Simulation summary

[HSE06] Ba3CaTe4 in P4/mmm: calculated band gap = 2.24 eV
[sX-LDA] NaBaVF6 in P312, -1% isotropic strain within the (0001) plane: calculated band gap = 5.18 eV
[PBEsol] Sc4Pt2PdNi in R-3m, at 4 GPa: calculated band gap = 0.00 eV
[WC] MnSnCl6 in P312 (remark: not the ground state): calculated band gap = 0.38 eV
[HSE06] Li2BaAsP in I4mm: calculated band gap = 0.85 eV
[HSEsol] Ni3Ag2CuSn2 in Pm: calculated band gap = 0.00 eV
[rVV10] C3H9BrSn in P2_1/m: calculated band gap = 3.98 eV
[GW (G₀W₀@PBEsol)] SnZnSSe in P3m1, +3% isotropic strain within the (0001) plane: calculated band gap = 1.02 eV
[r2SCAN+rVV10] Re2Sn2S7Se in P3m1: calculated band gap = 0.00 eV
[HSE03] Sr10N4SeS3 in P1, -1% isotropic strain within the (010) plane: calculated band gap = 1.45 eV
[PBEsol+DMFT] Mn2Co4AlGe in P4/mmm, +3% uniaxial deformation along [001], cell otherwise fixed: calculated band gap = 0.00 eV
[mBJ] HgWO4 in I41/a: calculated band gap = 3.57 eV
[WC] Ca2SnO4 in I4/mmm, pressure: 16 GPa: calculated band gap = 3.75 eV; vs expt.: Ca2SnO4 (Pbam) at ambient pressure: band gap 5.05 eV
[HSE06] AgHg2InSe4 in Ama2: calculated band gap = 0.00 eV
[r²SCAN] Ba2PbGeO6 in P4/mmm: calculated band gap = 0.00 eV
[PBEsol0] Be4Zn2Se5Te in P3m1, +1% biaxial strain parallel to (0001), zero out-of-plane strain: calculated band gap = 3.43 eV
[r²SCAN] Mn2Ni3 in R-3m, -3.6% isotropic strain within the (10-10) plane: calculated band gap = 0.00 eV
[r2SCANh] K4NaLiB2P4 in Cm, pressure: 2 GPa: calculated band gap = 2.66 eV
[BEEF-vdW] TiPtS2Se2 in P-3m1, -0.75% isotropic strain within the (11-20) plane: calculated band gap = 0.00 eV
[TPSSh] tetragonal WO3 in P4/ncc, [001] axis strained uniaxially by +0.75%: calculated band gap = 1.80 eV; vs expt.: unstrained WO3 (monoclinic, P21/c): band gap 2.8 eV
[LDA] Pd8Cu in I4/mmm: calculated band gap = 0.00 eV
[r²SCAN] SrCu2GeS4 in I-42m: calculated band gap = 1.13 eV; vs expt.: SrCu2GeS4 (trigonal): band gap 2.8 eV
[DD-r2SCANH+SOC] NaAlS2 in R-3m, same cell size and shape as AgAlS2: calculated band gap = 3.30 eV
[GW (G₀W₀@r2SCAN)] PdSiSe3 in C2/m, [100] axis strained uniaxially by -1%: calculated band gap = 1.98 eV
[HSE06] Ba5ZnCd5 in Amm2, -1% isotropic strain within the (001) plane: calculated band gap = 0.00 eV
[HSE06] TaW7 in I4/mmm: calculated band gap = 0.00 eV
[LDA] D03 Cu3Al: calculated band gap = 0.00 eV
[GFN1-xTB (tight binding)] SiGe4 in R-3m, pressure: 3 GPa: calculated band gap = 0.00 eV; vs expt.: Ge0.8Si0.2 (diamond, random alloy, Fd-3m) at ambient pressure: band gap 0.85 eV (300 K)
[r2SCAN+D3(BJ)] Pt4S3Se3Te2 in Cm, +3.6% shear deformation between [100] and [010]: calculated band gap = 0.00 eV
[MN15-L] Na2LiMnH6 in P-3m1: calculated band gap = 0.00 eV
[mBJ] CuGaTi2O6 in R3: calculated band gap = 0.89 eV
[PBEsol+DMFT] NiSbSn in R-3m, -1.5% biaxial strain parallel to (0001), zero out-of-plane strain: calculated band gap = 0.00 eV